{"compound": "Ca2Fe2Si2N", "space_group": "C2/m", "method": "DFT (r2SCAN)", "electrons per atom (filled shells, Fe 3d)": 6.7, "band centre from the Fermi level (filled shells, Fe 3d) [eV]": -2.60, "electrons per atom (filled shells, Si 3p)": 3.5, "band centre from the Fermi level (filled shells, Si 3p) [eV]": -2.77, "electrons per atom (filled shells, N 2p)": 4.4, "band centre from the Fermi level (filled shells, N 2p) [eV]": -4.25}
{"compound": "tetragonal BaSr2LaRh", "space_group": "No. 123", "method": "DFT (r2SCAN)", "nearest neighbours (La–Rh) [Å]": 2.73, "nearest neighbours (Sr–Rh) [Å]": 3.13, "nearest neighbours (Ba–Sr) [Å]": 4.15}
{"compound": "monoclinic C12H8Br2O4S2", "space_group": "No. 15", "method": "r²SCAN+rVV10", "electron effective mass [m_e]": 4.40}
{"compound": "szmikite (MnSO4·H2O)", "method": "r²SCAN+U", "elastic constant (C46) [GPa]": 4.1}
{"compound": "SrSn(PO4)2", "space_group": "P-3", "experimental value": "SrSn(PO4)2 (phase not stated): optical gap 3.76 eV (UV absorption edge, UV-Vis absorption)", "method": "hybrid DFT (HSE06)", "computed band gap [eV]": 5.87}
{"compound": "monoclinic IrHCl4", "space_group": "No. 15", "method": "r²SCAN+rVV10", "hole mass (at 15° from [10−1]) [m_e]": 1.7, "hole mass (at 8° from [101]) [m_e]": 10, "hole mass (along b) [m_e]": 24}
{"compound": "orthorhombic Cs2AuTaS4", "space_group": "No. 70", "method": "r²SCAN+rVV10", "formation energy [eV/atom]": -1.20}
{"compound": "tetragonal YRh4Sn6", "space_group": "No. 121", "method": "DFT (r2SCAN)", "reflectance (450 nm) [%]": 52, "reflectance (550 nm) [%]": 49, "reflectance (633 nm) [%]": 47, "reflectance (650 nm) [%]": 47}
{"compound": "tetragonal LaNiN", "space_group": "No. 131", "method": "DFT (r2SCAN)", "mean Bader charge (La) [e]": 1.65, "mean Bader charge (Ni) [e]": -0.08, "mean Bader charge (N) [e]": -1.57}
{"compound": "monoclinic Sr2PtHfO6", "space_group": "No. 14", "method": "r²SCAN with spin–orbit coupling", "valence spin splitting [meV]": 0.00, "valence spin splitting coefficient α [eV Å]": 0.00, "conduction spin splitting [meV]": 0.00, "conduction spin splitting coefficient α [eV Å]": 0.00}
{"compound": "triclinic Bi6Ti3MoO18", "space_group": "No. 1", "method": "hybrid DFT (HSE06)", "computed least direct gap [eV]": 3.34, "computed band gap with spin-orbit coupling [eV]": 3.21, "computed least direct gap with spin-orbit coupling [eV]": 3.29}
{"compound": "SrNb2O6", "space_group": "P21/c", "experimental value": "band gap 4.18 eV (powder, UV-vis diffuse reflectance absorption edge)", "method": "GW (G0W0 from r²SCAN)", "computed least direct gap [eV]": 4.87, "quasiparticle weight at valence top": 0.74, "quasiparticle weight at conduction bottom": 0.79, "computed band gap with spin-orbit coupling [eV]": 4.86, "computed least direct gap with spin-orbit coupling [eV]": 4.86}
{"compound": "RbCdPdF6", "space_group": "Imma", "method": "DFT (r2SCAN)", "formation energy [eV/atom]": -2.19}
{"compound": "tetragonal ordered Sr0.5Ca0.5MgBi2", "space_group": "No. 107", "method": "r²SCAN+rVV10", "field gradient Vzz (Sr) [×10²¹ V/m²]": 0.65, "field gradient's asymmetry (Sr)": 0.00, "quadrupole coupling size (Sr) [MHz]": 4.82, "highest NQR line (Sr) [MHz]": 0.804, "field gradient Vzz (Ca) [×10²¹ V/m²]": 0.23, "field gradient's asymmetry (Ca)": 0.00}
{"compound": "tetragonal YPd9Bi2", "space_group": "No. 123", "method": "DFT (r2SCAN)", "states at the Fermi level per eV per atom of its element (Y 4d)": 0.20, "states at the Fermi level per eV per atom of its element (Pd 4d)": 0.24, "states at the Fermi level per eV per atom of its element (Bi 6s)": 0.030, "states at the Fermi level per eV per atom of its element (Bi 6p)": 0.64}
{"compound": "Hf3BN2", "space_group": "Immm", "method": "DFT (r2SCAN)", "remark": "metallic, and in good metals electrons carry most of the heat", "bulk over shear modulus": 1.33, "longitudinal sound speed [km/s]": 6.12, "transverse sound speed [km/s]": 3.75, "mean sound speed [km/s]": 4.14, "Debye temperature [K]": 533, "minimum lattice thermal conductivity [W/(m K)]": 1.4}
{"compound": "tetragonal ScPd2Zn", "space_group": "No. 139", "method": "DFT (r2SCAN)", "elastic constant (C11) [GPa]": 177, "elastic constant (C12) [GPa]": 122, "elastic constant (C13) [GPa]": 119, "elastic constant (C33) [GPa]": 183, "elastic constant (C44) [GPa]": 70.6, "elastic constant (C66) [GPa]": 89.2}
{"compound": "Rb3Ac2NpS6", "space_group": "C2/m", "method": "r²SCAN+rVV10 shifted to the HSE06 gap", "refractive index at 589 nm (perpendicular to the ab plane)": 2.08, "refractive index at 589 nm (at 15° from a)": 2.33, "refractive index at 589 nm (at 15° from b)": 2.33}
{"compound": "triclinic C18H26F12HgN2P2S2", "space_group": "No. 2", "method": "hybrid DFT (HSE06)", "computed band gap [eV]": 3.76}
{"compound": "Cs2InTiI6", "space_group": "C2/m", "method": "r²SCAN+U+rVV10", "quadrupole coupling size (In) [MHz]": 23.3, "highest NQR line (In) [MHz]": 3.88, "field gradient Vzz (Ti) [×10²¹ V/m²]": 7.66, "field gradient's asymmetry (Ti)": 0.19, "quadrupole coupling size (Ti) [MHz]": 45.8, "highest NQR line (Ti) [MHz]": 9.77}
{"compound": "tetragonal YMg4Au5", "space_group": "No. 123", "method": "DFT (r2SCAN)", "volume [Å³/atom]": 18.6}
{"compound": "As2Te2O9", "space_group": "Cc", "method": "DFT (r2SCAN)", "hole mass (along b) [m_e]": 3.2, "hole mass (at 4° from a) [m_e]": 3.4, "hole mass (at 4° from the normal to the ab plane) [m_e]": 5.0}
{"compound": "rhombohedral Cr2PdC", "space_group": "No. 160", "method": "DFT (r2SCAN)", "volume [Å³/atom]": 12.0}
{"compound": "orthorhombic Sc3CoPd", "space_group": "No. 69", "method": "DFT (r2SCAN)", "plasma frequency [eV]": 1.93, "rms Fermi velocity [×10⁵ m/s]": 2.45, "resistivity times mean free path [×10⁻¹⁶ Ω m²]": 35.8, "lowest plasma frequency [eV]": 1.59, "highest plasma frequency [eV]": 2.22, "resistivity times mean free path along best axis [×10⁻¹⁶ Ω m²]": 30.3}